| compound | space group | case | functional | remark | calculated energy gap [eV] | measured |
|---|---|---|---|---|---|---|
| BaSrZr2O6 | P4/mmm, no. 123 | P4/mmm order with 67% unlike pairs | HSE06@PBE | - | 5.13 | - |
| W4S7Te | P3m1 | +3% uniaxial strain along [11-20] | PBE+D3(BJ) | doubtful: the gap is so narrow that the bands may be crossed or inverted | 0.10 | - |
| ZrTiPd2Sn2 | P-4m2, no. 115 | at 6 GPa | HSE06 hybrid DFT | - | 0.79 | - |
| ordered Cd0.625Hg0.375Te | Pm, no. 6 | - | DFT-LDA | doubtful: the gap is so narrow that the bands may be crossed or inverted | 0.02 | - |
| rock-salt NaF | Fm-3m, no. 225 | - | DFT-LDA | - | 5.75 | band gap 11.6 eV (NaCl structure) |
| CdSiN2 | P3m1 | - | optB88-vdW | - | 0.00 | - |
| CdZnSSe | Pmm2, no. 25 | -0.8% uniaxial strain along [001] | r²SCANh | - | 1.98 | Cd0.5Zn0.5S0.5Se0.5 (wurtzite, P63mc): band gap 2.45 eV (film, 300 K, optical transmission) |
| CuZn2GaS4 | I-42m | -1.5% uniaxial strain along [001] | DFT-LDA | - | 1.23 | - |
| YGa2N3 | P3m1, no. 156 | on the lattice of InGa2N3 | r2SCAN meta-GGA | - | 1.94 | - |
| CaMg2As2 | P-3m1 | - | PBE0@PBE | - | 2.63 | - |
| K2TaSbO6 | Fm-3m, no. 225 | - | PBE+U | - | 1.71 | - |
| AgSbS2 | C2/m, no. 12 | on the lattice of AuSbS2 | PBEsol+D3(BJ) | - | 0.00 | unstrained AgSbS2 (phase not stated): band gap 1.72 eV |
| In8P6AsSb | Cm, no. 8 | - | DFT (PBE) | - | 0.00 | - |
| chalcopyrite MgGeP2 | - | - | HSE06@PBE | - | 2.15 | MgGeP2 (sphalerite, F-43m): band gap 2.0 eV |
| In3Ga4As3Sb4 | R3m, no. 160 | - | HSEsol | - | 0.00 | - |
| In3Ga5TeSe7 | Cm, no. 8 | +2.4% biaxial strain in the (100) plane, other dimensions held | HSE06@PBE | - | 0.60 | - |
| 1T-PtS2 | P-3m1, no. 164 | -3.6% biaxial strain in the (0001) plane, other dimensions held | HSE06@PBE | - | 0.65 | unstrained PtS2 (P-3m1): band gap 0.95 eV |
| GaAl2N3 | P-3m1, no. 164 | +3.6% biaxial strain in the (10-10) plane, other dimensions held | HSE06@PBE | - | 3.27 | GaAl2N3 (alloy, P63mc): band gap 4.87 eV (film, optical transmittance and reflectance) |
| Cd3Br4Cl2 | P-1, no. 2 | -2.4% biaxial strain in the (100) plane | r²SCAN+D3(BJ) | - | 3.63 | - |
| GeSb2Te4 | R3m | - | HSE03 | doubtful: the step to a band edge, which was taken from another method's bands, may not hold here | 0.26 | - |
| BiSb3SeTe5 | Cm, no. 8 | - | PBE+D3 | doubtful: the gap is so narrow that the bands may be crossed or inverted | 0.05 | - |
| Zr5AlSiC3 | R3m | - | DFT (PBEsol) | - | 0.00 | - |
| HfTaMoC3 | P3m1, no. 156 | - | TPSS | - | 0.00 | - |
| cubic perovskite CsCdF3 | Pm-3m, no. 221 | - | DFT (PBE) | - | 3.31 | - |